First-principles data

- W4Se7Te (#156), (0001) plane strained biaxially by -2.4%: GFN1-xTB (tight binding) energy relative to the unstrained structure 14.39 meV atom⁻¹, half-trace of the in-plane stress tensor (compression negative) -5.366 GPa
- Co4HfZrSi4 (#65), +1.5% uniaxial deformation along [010]: GGA-PBE D(E) averaged from about 0.2 eV below to about 0.2 eV above EF 0.517 states/eV per atom, energy relative to the unstrained structure 2.294 meV atom⁻¹, uniaxial stress σ (positive in tension) 3.831 GPa
- MnCl2 (#12), +1% uniaxial deformation along [100]: rev-vdW-DF2 largest on-site spin moment 4.402 μ_B, energy relative to the unstrained structure 0.259 meV atom⁻¹, uniaxial stress σ (positive in tension) 0.498 GPa
- ZnC2Se2 (Pc): PET-OMAD-S (machine-learned potential) (remark: without LO-TO splitting) maximum zone-center phonon frequency (no LO-TO splitting) 963 cm^-1
- HfTiGeSi3 (#5): rev-vdW-DF2 average volume per atom 15.8 Å³/atom
- rutile MoO2: GGA-PBE average volume per atom 11.6 Å³/atom [expt.: volume 11.02 Å³/atom (diffraction)]
- GaInO3 (#8): RPBE computed direct gap Eg,dir 1.693 eV [expt.: GaInO3 (β-Ga2O3 type, C2/m): band gap 3.3 eV (approximate)]
- TiMo2NiSi4 (Pm), -2% uniaxial strain along [100]: rev-vdW-DF2 D(E) averaged from about 0.2 eV below to about 0.2 eV above EF 0.488 states/eV per atom
- TaNbN2 (#187): LAK D(E) averaged from about 0.2 eV below to about 0.2 eV above EF 0.157 states/eV per atom, mean carrier speed at the Fermi energy 4.208 10⁵ m/s
- Sc2PbSnO6 (#148): GGA-PBEsol average volume per atom 14.1 Å³/atom
- LaYCuO4 (#39), (010) plane strained biaxially by +2.4%: MACE-MPA-0 (machine-learned potential) average volume per atom 13.7 Å³/atom
- In2GaAlSbAs3 (#8), -3% uniaxial deformation along [100]: GGA-PBEsol computed band gap 0.00 eV
- Ta3Sn (#194): PW91 D(E) averaged from about 0.2 eV below to about 0.2 eV above EF 1.093 states/eV per atom
- Sn3S4Se2, sheet, +0.75% uniaxial strain in its plane, at right angles to a shortest lattice vector: GGA-PBEsol CBM effective mass 0.36 mₑ
- GaAlNP (Pmm2), +2% biaxial strain in the (001) plane: DFT-LDA energy relative to the unstrained structure 6.203 meV atom⁻¹, half-trace of the in-plane stress tensor (compression negative) 3.329 GPa
- WMo3O12 (#6): r2SCAN+rVV10 computed direct gap Eg,dir 2.625 eV